[AM05] 2H-MoSe2 [#194] (remark: it relaxed far from the starting structure): calculated least direct gap = 1.59 eV [experimental value: smallest direct gap 1.42 eV (bulk)]
[hybrid DFT (HSE06)] alpha-BaZn2As2, structure relaxed at the r²SCAN level: calculated least direct gap = 0.78 eV
[hybrid DFT (HSE06)] ZnS2 [Pa-3], on the r2SCAN structure: calculated least direct gap = 2.86 eV
[PBE0] Na2In2GeS6 [#9]: calculated least direct gap = 4.13 eV [experimental value: band gap 3.17 eV (powder, 298 K, UV-vis diffuse reflectance)]